First-principles data

DFT-PBE gives 2H-copper indium oxide (under +1.2% shear between [11$\bar{2}$0] and [0001]) a strain energy of 0.131 meV/atom and a shear component of the stress tensor of 0.225 GPa.
PET-OMat-S (machine-learned potential) predicts that TiNbCo$_{6}$ (P4/mmm, #123) (remark: without LO-TO splitting) has a highest Γ-point phonon frequency of 270 cm^-1.
DFT-PBEsol gives GaAlN2 (P3m1) (+0.5% biaxial strain in the (0001) plane) an average volume per atom of 11.0 Å3/atom.
SCAN predicts that InAlAsSb (Pmm2, #25) (uniaxial strain ε = +2.4% along [001]) has an average volume per atom of 28.7 Å3/atom.
DFT (LDA) gives TiAl$_{2}$ (I4/mmm, #139) an average volume per atom of 15.4 Å3/atom. Measurements on TiAl2 (Cmmm) find a volume of 16.09 Å³/atom (diffraction).
RPBE+D3 gives LiMg$_{6}$GaO$_{8}$ (P4/mmm, #123) (uniaxial strain ε = +2% along [110]) a theoretical direct gap E$_{g}$,dir of 2.820 eV.
PET-OMat-S (machine-learned potential) predicts that Ge$_{3}$Hf$_{3}$N$_{8}$ (C2, #5) has a VRH shear modulus G of 40.25 GPa, a Young's modulus (Voigt–Reuss–Hill average) of 108.7 GPa, a Voigt-Reuss-Hill Poisson ratio ν$_{VRH}$ of 0.350, a longitudinal wave speed c$_{L}$ in a polycrystal of 4.664 km s⁻¹, a transverse sound velocity v$_{t}$ of the polycrystalline aggregate of 2.238 km s⁻¹ and a θ$_{D}$^el of 320.5 K.
PBEsol0 predicts that HgZnSSe (R3m) (at 4 GPa) has a theoretical VBM–CBM gap of 1.30 eV.
rVV10 gives Ge2ScInS5 (P3m1) an E$_{form}$ of -0.89 eV per atom.
CHGNet 0.3.0 (machine-learned potential) gives SnGeO$_{4}$ (Cmmm, #65) (-2% equibiaxial strain in (001)) a strain energy of 7.756 meV/atom and an average in-plane stress (σ$_{xx}$ + σ$_{yy}$)/2 (tensile > 0) of -5.708 GPa.
SevenNet-l3i5 (machine-learned potential) gives NbMnCoGa (F$\bar{4}$3m, #216) an average volume per atom of 13.4 Å3/atom.
DFT-PBE predicts that Co$_{2}$Hg$_{3}$Cd (Cmmm, #65) has a magnetic moment of 0.00 μB/atom.
PBE+D3(BJ) predicts that NbW2MoS8 (Pmm2) (+2% biaxial strain in the (010) plane, other dimensions held) has an average nearest-neighbor distance of 2.422 Å, a shortest S–neighbor distance in the first coordination shell of 2.412 Å and a longest S–neighbour distance in the first coordination sphere of 2.469 Å.
MACE-MPA-0 (machine-learned potential) gives rhombohedral lanthanum gallate (-1.5% equibiaxial strain in (0001)) an average volume per atom of 11.9 Å3/atom. In the lab, unstrained LaGaO3 (R-3c) shows a volume of 11.91 Å³/atom (diffraction).
DFT-PBE predicts that half-Heusler yttrium palladium bismuthide (F$\bar{4}$3m, #216) has a cell parameter a of 6.724 Å, a calculated density of 8.832 g/cm^3 and an average nearest-neighbor distance of 2.912 Å. As measured, it has a = 6.64 Å.
DFT-PBE gives Al$_{5}$As$_{3}$Sb$_{2}$ (C2, #5) a calculated density of 3.847 g/cm^3, an average nearest-neighbor distance of 2.530 Å, a cell parameter a of 13.23 Å, a unit-cell edge length b of 5.931 Å, a cell parameter along the c axis of 9.363 Å and a lattice angle β of the conventional cell of 134.9 deg.
DFT-PBE gives tetragonal titanium dihydride an average volume per atom of 7.2 Å3/atom. Experimentally, it has a volume of 7.25 Å³/atom (diffraction).
DFT-HSE06 predicts that a 2D form of GdYBr$_{6}$ (under an in-plane biaxial strain of +1%) has a magnetic moment of 0.88 μB/atom.
BLYP gives TiMoCN (R3m, #160) an average volume per atom of 10.5 Å3/atom.
DFT-PBEsol gives zinc indium selenide (ZnIn$_{2}$Se$_{4}$) (Aem2, #39) (-1.2% equibiaxial strain in (001)) a longest Se–neighbour distance in the first coordination sphere of 2.650 Å and a (001) out-of-plane strain of 1.225 %.
PET-OMAD-S (machine-learned potential) gives Sc$_{2}$GaAlN$_{4}$ (P4/mmm, #123) an E$_{form}$ of -1.31 eV per atom.
GW (G0W0@PBE) gives wurtzite zinc(II) oxide (P6$_{3}$mc, #186) a theoretical direct gap E$_{g}$,dir of 1.616 eV. Experimentally, it has a band gap of 3.34 eV.
DFT-PBEsol predicts that Mg2SeTe (R3m) (remark: without LO-TO splitting) has a highest Γ-point phonon frequency of 297 cm^-1.
PET-OMat-S (machine-learned potential) gives silver gallium telluride (AgGaTe$_{2}$) (Aem2, #39) an average volume per atom of 32.0 Å3/atom. Experiment gives AgGaTe2 (I-42d) a volume of 29.51 Å³/atom (diffraction).